Calculated properties

## Nb3Cu in Cmmm
DFT-r2SCAN results
volume per atom: 16 Å³/atom

## In2Ga2As3P in C2
DFT-r2SCAN results
volume per atom: 25 Å³/atom

## ordered Ga0.75Al0.25P0.5As0.5 in P3m1
DFT-PBEsol results
volume per atom: 21 Å³/atom

## Sc4PdNi2Cu in R-3m, biaxially strained by +0.5% in the (10-10) plane
DFT-r2SCAN results
volume per atom: 17 Å³/atom

## L12 PdCu3 in Pm-3m, at 1.5 GPa
DFT-HSE06 results
volume per atom: 13 Å³/atom
expt.: PdCu3 (Pm-3m) at ambient pressure: volume 12.56 Å³/atom (diffraction)

## Cu3SbS4 in P-43m, +1.2% [111] uniaxial strain
DFT-PBEsol results
volume per atom: 19 Å³/atom
expt.: unstrained Cu3SbS4 (I-42m): volume 19.55 Å³/atom (diffraction)

## V3Cr2W7 in Immm, biaxially strained by +3.6% in the (100) plane
PET-OMAD-S (machine-learned potential) results
volume per atom: 15 Å³/atom

## BaMg2AgGa in I4mm
DFT-HSE06 results
volume per atom: 27 Å³/atom

## SrZrPd2 in P4/mmm, -1% biaxial strain in the (001) plane
rev-vdW-DF2 results
volume per atom: 22 Å³/atom

## Mg2YNi2 in I4/mmm
DFT (LDA) results
volume per atom: 17 Å³/atom

## Ir2PtNiAl2 in P4mm
DFT-PBEsol results
volume per atom: 13 Å³/atom

## BaSr2Al3Sn3H3 in R3
MACE-MPA-0 (machine-learned potential) results
volume per atom: 23 Å³/atom

## ThTeF2 in Pmmn, -2.4% [001] uniaxial strain
DFT-PBEsol results
volume per atom: 19 Å³/atom

## ScTiAg4Al2 in P4/mmm
r2SCAN+rVV10 results
volume per atom: 17 Å³/atom

## ordered Cd0.5Hg0.5Se0.5Te0.5 in Pm, -0.8% [001] uniaxial strain
DFT-r2SCAN results
volume per atom: 32 Å³/atom

## LaZn2Al2 in I4/mmm
WC results
volume per atom: 19 Å³/atom
expt.: volume 20.29 Å³/atom (diffraction)

## AgCaYF6 in P3
DFT-HSE06 results
volume per atom: 13 Å³/atom

## SrInS2Cl in C2/m
DFT-r2SCAN results
volume per atom: 28 Å³/atom

## Bi3Sb2Te in P-3m1
DFT-r2SCAN results
volume per atom: 33 Å³/atom

## rhombohedral LaAlO3
MACE-MPA-0 (machine-learned potential) results
volume per atom: 11 Å³/atom
expt.: volume 10.85 Å³/atom (diffraction)

## antiperovskite Ca3SnO, biaxially strained by +0.75% in the (111) plane
optB88-vdW results
volume per atom: 22 Å³/atom
expt.: unstrained Ca3SnO (Pm-3m): volume 22.59 Å³/atom (diffraction)

## Ca2PdInN in P4/mmm
DFT (LDA) results
volume per atom: 19 Å³/atom

## Mo6N in P-31m
SCAN results
volume per atom: 14 Å³/atom

## Cd2ScGe in P4/mmm
PET-OMat-S (machine-learned potential) results
volume per atom: 20 Å³/atom